- CaNi4C (space group P6/mmm): r2SCAN bulk modulus K 148 GPa
- ScHf2Sb (space group I-4): r2SCAN mean surface energy of the equilibrium morphology 1.42 J/m^2, relative area of the most exposed facet family in the Wulff construction 34 %, flatness of the equilibrium crystal shape 1, crystal elongation from the Wulff construction 1.11, Wulff shape sphericity Ψ 0.96, formation energy of a 5 nm nanoparticle -0.274 eV per atom
- Sr3CaTi4O12 (space group P4/mmm), (001) surface: r2SCAN surface energy per unit area 1.2 J/m^2
- LaRu2B2 (space group Fddd): r2SCAN mass per unit volume 7.97 g/cm^3, energy relative to the most stable decomposition products -65 meV/atom, cohesion energy 6.36 eV per atom, DOS at the Fermi level 0.38 per eV per atom
- (2 2 1)-oriented Zr8N7 surface (space group C2/m): r2SCAN work function Φ 2.5 eV
- Al3AgAs2Se2 (space group P-4m2): r2SCAN calculated E_g 1.7 eV
- Si19Te8 (space group R3c): an optimally tuned hybrid with spin-orbit coupling calculated E_g 1.3 eV
- Fe3Y (space group P6_3/mmc): r2SCAN net magnetic moment μ 1.6 Bohr magnetons per atom; vs experiment: Fe3Y (R-3m): net moment = 1.33 μB/atom (at 2 K, by SQUID magnetometry, on a polycrystal)
- (01-12)-oriented CuGeAsTe surface (space group R3m): RPBE surface energy per unit area 0.2 J/m^2
- cubic barium metatitanate: HSE06 (on a learned potential's structures, which DFT didn't relax again where its forces were small, with any size correction from that potential's own relaxations, and in HSE06's lattice) E_m (H_i, 3D, HSE06) 0.399 eV
- (1 0 1)-oriented GaCd2CuTe4 surface (space group I-42m): r²SCAN+rVV10 surface energy per unit area 0.5 J/m^2
- cadmium carbodiimide (CdCN2) (space group R-3m), (01-12)-oriented surface: band alignment in G0W0 (on r²SCAN's bands) G0W0 ionization potential of the most stable surface 6.36 eV, EA (G0W0) 2.14 eV